Simulation summary

Ta3Rh in Pm-3n; PET-OMAD-S (machine-learned potential); longitudinal speed of sound in a polycrystal 4.644 km/s; transverse speed of sound in a polycrystal 2.523 km/s; elastic Debye temperature 327.8 K
InGa3AsBi3 in R3m; PET-OMAD-S (machine-learned potential); formation energy 0.0 eV/atom
HfNi2Si3 in P-4m2; r²SCAN+rVV10; density of states within about 0.2 eV of the Fermi level 0.293 states/eV per atom
iron monoboride in Cmcm, strained +2.25% in shear between [100] and [001]; DFT-PBEsol; net magnetic moment 0.6 μB/atom; vs lab value: unstrained FeB (Pnma): saturation moment per atom 0.549 μB (powder, magnetometry)
wurtzite zinc telluride in P63mc; DFT-PBEsol; lowest optical phonon at the zone centre (negative if imaginary) 39.59 cm⁻¹; mean lattice thermal conductivity at 300 K 17.48 W/(m K); lattice thermal conductivity across the c axis at 300 K 17.22 W/(m K); lattice thermal conductivity along the c axis at 300 K 18.01 W/(m K); mean lattice thermal conductivity at 300 K with a single isotope of each element 18.12 W/(m K); vs lab value: ZnTe (F-43m): thermal conductivity 18 W/(m K) (300 K); ZnTe (cubic, F-43m): thermal conductivity 0.18 W/(cm K), or 18 W/(m K) (300 K)
Ca2SnGeAs4 in I-4; PET-MAD-S 1.6 (machine-learned potential) (remark: without LO-TO splitting); highest zone-center phonon frequency 271 cm-1
SrMg2Au in Cmcm; DFT-PBEsol; elastic Debye temperature 226.5 K
In2GaPSb2 in P3m1; WC (remark: doubtful: it includes the strain energy of another functional's geometry); formation energy -0.1 eV/atom
Sn3SiO8 in Immm; AM05; theoretical smallest direct gap 1.588 eV
Ag2SnGeBr6 in R3, -3% [0001] uniaxial strain; PET-MAD-S 1.6+D3(BJ) (machine-learned potential); lowest optical phonon at the zone centre (negative if imaginary) 22.87 cm⁻¹
Sr2ScO3H in I4mm; DD-r²SCANH; theoretical band gap 6.7 eV
Ta2Nb2C3 in R3m; DFT-PBEsol; lowest optical phonon at the zone centre (negative if imaginary) 74.54 cm⁻¹; resistivity from phonons at 300 K (in the basal plane) 62.57 μΩ cm; resistivity from phonons at 300 K (along c) 85.47 μΩ cm; electron-phonon coupling constant λ 0.502; electrons' mean free path at 300 K 4.338 nm
Au3VTe4 in P-43m; DFT (LDA); formation energy -0.1 eV/atom
LiPtH in P4/mmm; DFT-r2SCAN; resistivity times mean free path, ρλ (along c) 15.69 10⁻¹⁶ Ω m²
Sr2ZnAsBi in P21/m; PET-OMAD-S+D3(BJ) (machine-learned potential) (remark: without LO-TO splitting); highest zone-center phonon frequency 278 cm-1
GaAlB2P4 in Amm2; DFT-r2SCAN; hole mass (harmonic mean over directions) 0.277 m_e
Ag2HgSiS2Se2 in Fmm2; DFT-r2SCAN; mean electron effective mass 0.13 m_e
CsBrF2 in R-3m, -1.5% biaxial strain in the (0001) plane; DFT-PBEsol; volume 23 Å³/atom
ZrRuIrSi2 in I-4m2; DFT-PBEsol; resistivity times mean free path, ρλ (in the basal plane) 16.39 10⁻¹⁶ Ω m²; resistivity times mean free path, ρλ (along c) 10.17 10⁻¹⁶ Ω m²; Poisson's ratio (Hill average) 0.297; longitudinal speed of sound in a polycrystal 6.054 km/s; transverse speed of sound in a polycrystal 3.255 km/s; elastic Debye temperature 435.9 K
Y2ZnGeN4 in I-4, using the Sc2ZnGeN4 cell parameters; PET-OMAD-S (machine-learned potential); lowest optical phonon at the zone centre (negative if imaginary) 88.80 cm⁻¹
antifluorite dilithium sulfide in Fm-3m; MACE-MPA-0 (machine-learned potential); volume 16 Å³/atom; vs lab value: volume 15.62 Å³/atom (diffraction)
Ag4SrP2 in R-3m; DFT-PBEsol; lowest optical phonon at the zone centre (negative if imaginary) 53.36 cm⁻¹
ZnIn4P4S in R3m; sX-LDA; theoretical smallest direct gap 0.883 eV
Zn2SnGePAs3 in P1; DFT-r2SCAN; hole mass (harmonic mean over directions) 0.122 m_e; highest zone-centre vibration of the computed cell 344.1 cm⁻¹; energy of mixing from Zn2Ge2PAs3 and Zn2Sn2PAs3 in the C2 structure 6.418 meV/atom
rhombohedral indium(II) selenide; evGW@r²SCAN; theoretical smallest direct gap 1.552 eV; vs lab value: smallest direct gap 1.35 eV (rhombohedral)
SrPd2In5 in Immm; MACE-MPA-0 (machine-learned potential); shear modulus (Hill average) 19.86 GPa; Young's modulus (Hill average) 52.98 GPa; Poisson's ratio (Hill average) 0.334; longitudinal speed of sound in a polycrystal 3.273 km/s; transverse speed of sound in a polycrystal 1.634 km/s; elastic Debye temperature 188.1 K
Nb2SiC in P63/mmc; rVV10; theoretical band gap 0.0 eV
TaTiNb4Si4 in P4/m, +1% biaxial strain in (001), no Poisson relaxation; HSE03; theoretical band gap 0.0 eV
RbNaZrF6 in P312; PET-MAD-S 1.6 (machine-learned potential); lowest optical phonon at the zone centre (negative if imaginary) 66.59 cm⁻¹
TiNiGe in Pnma; MACE-MPA-0 (machine-learned potential); volume 14 Å³/atom
BaNbP2O8 in C2/m, +1.5% uniaxial strain along [100]; DFT-PBEsol (remark: without LO-TO splitting); highest zone-center phonon frequency 1156 cm-1
Al5AsSb4 in Imm2; PET-MAD-S 1.6 (machine-learned potential) (remark: without LO-TO splitting); highest zone-center phonon frequency 339 cm-1